Simulation summary

Compound & Space group & System & Method & Remark & Result & experiment \\
\hline
SrMoTeO6 & P312 & - & MS-PBEl & - & formation energy per atom -1.8 eV atom⁻¹ & - \\
La2CoSiGe & Cm & -0.8% uniaxial strain along [100] & PBEsol & - & D(E) averaged from about 0.2 eV below to about 0.2 eV above E$_F$ 0.823 states/eV per atom; energy relative to the unstrained structure 0.348 meV per atom; uniaxial stress (tension positive) -0.641 GPa & - \\
Ba2AlNbO6 & Fm-3m & -1% biaxial strain in the (111) plane & HSE06 & - & mean atomic volume 12 Å³ per atom & - \\
MnNiO$_7$V$_2$ & C2, No. 5 & -4.5% axial strain in the [001] direction & HSE06 & not the ground state; doubtful: it relaxed to a cell whose proportions differ from the given one's by over 8% & net magnetization 0.6 Bohr magnetons per atom & - \\
A15 PdV$_3$ & - & +0.5% axial strain in the [111] direction & PET-OMAD-S (machine-learned potential) & - & mean atomic volume 13 Å³ per atom & unstrained PdV3 (Pm-3n): volume = 14.07 Å³/atom (diffraction) \\
B2 RhAl & Pm-3m & +1.5% biaxial strain in the (001) plane, other dimensions held & mBEEF & - & D(E) averaged from about 0.2 eV below to about 0.2 eV above E$_F$ 0.287 states/eV per atom; average v$_F$ 5.280 10⁵ m/s; energy relative to the unstrained structure 8.135 meV per atom; direction-averaged in-plane stress σ$_{ip}$ (positive for tension) 7.236 GPa & - \\
BaCl$_3$Rb & P4/mbm, No. 127 & - & PBEsol & without LO-TO splitting & highest Γ-point phonon frequency 220 1/cm & - \\
Mg2C & Fm-3m & - & HSE06 & - & computed E$_{gap}$ 1.4 eV & - \\
CoPd$_4$Zn & P4/mmm, No. 123 & under 12 GPa & r2SCAN & - & mean atomic volume 13 Å³ per atom & - \\
PbCa2CuSi2O8 & P-3m1 & on the lattice of BaCa2CuSi2O8 & PBEsol & - & net magnetization 0.1 Bohr magnetons per atom & - \\
CdPt$_{2}$Cr & P4/mmm, no. 123 & - & HSE06 & - & formation energy per atom -0.4 eV atom⁻¹ & - \\
CCo$_2$P$_2$Sr$_2$ & C2/m, No. 12 & - & r2SCAN & - & density 5.001 g/cm³; mean nearest-neighbor separation 2.176 Å; lattice parameter along the a axis 10.86 Å; cell parameter along the b axis 3.871 Å; length of lattice vector c 7.040 Å; conventional unit-cell parameter β 124.6 degrees & - \\
BeCuGaSe$_3$ & Cm, No. 8 & Cm configuration, 57% heteroatomic pairs & PET-OMat-S+D3(BJ) (machine-learned potential) & - & Hill shear modulus 32.61 GPa; Young's modulus (Voigt–Reuss–Hill average) 84.62 GPa; Γ-point frequency of the computational cell's topmost phonon branch 563.8 1/cm; total energy minus that of the Cm configuration in which 71% of pairs are unlike 29.02 meV per atom; polycrystalline Poisson's ratio ν (Hill average) 0.298; polycrystalline longitudinal elastic wave velocity v$_l$ 4.638 km/s & - \\
Cu$_2$S$_4$SiZn & Pc, No. 7 & -1% axial strain in the [100] direction & PBEsol & - & harmonic average of the effective mass of holes over crystal directions 0.672 mₑ; energy relative to the unstrained structure 0.870 meV per atom; uniaxial stress (tension positive) -1.508 GPa & - \\
Al$_2$C$_2$Ta & Immm, No. 71 & under 1.5 GPa & PBEsol & - & mean atomic volume 12 Å³ per atom & - \\
NbO$_6$VZn & Cm, No. 8 & -1% axial strain in the [100] direction & r2SCAN & - & computed minimum direct band gap 2.597 eV & - \\
AgAuNi$_2$Sn$_4$ & P2/m, No. 10 & - & BEEF-vdW & - & mean atomic volume 21 Å³ per atom & - \\
Sn3Si6C & Imm2 & -0.5% biaxial strain in the (001) plane & PET-OMAD-S (machine-learned potential) & - & energy relative to the unstrained structure 0.373 meV per atom; direction-averaged in-plane stress σ$_{ip}$ (positive for tension) -0.574 GPa & - \\
GaAl4N5 & I4/m & -4.5% uniaxial strain along [100] & r2SCAN & - & m$_e$* 0.42 mₑ & - \\
BaNi$_3$O$_4$ & Cmmm, No. 65 & - & PET-OMat-S (machine-learned potential) & not the ground state & lowest zone-centre optic mode frequency (negative when imaginary) 113.3 1/cm & - \\
Cu$_4$LaSn$_2$ & I4/mcm, No. 140 & - & r2SCAN & - & formation energy per atom -0.3 eV atom⁻¹ & - \\
CoFe$_2$Ge$_8$Ni & Immm, No. 71 & (010) plane strained biaxially by +1.6%, remaining dimensions unchanged & r2SCAN & - & D(E) averaged from about 0.4 eV below to about 0.4 eV above E$_F$ 0.281 states/eV per atom; spin polarization near the Fermi level 29.75 %; maximum spin magnetic moment on a single atom 1.083 μ_B & - \\
FeOSe & P2$_1$/c, No. 14 & -1.2% isotropic strain within the (100) plane & HSE06 & - & computed E$_{gap}$ 3.0 eV & - \\
ScIr2Al & Fm-3m & on the lattice of ScIr2Cd & PBEsol & - & bulk modulus B 137 GPa & - \\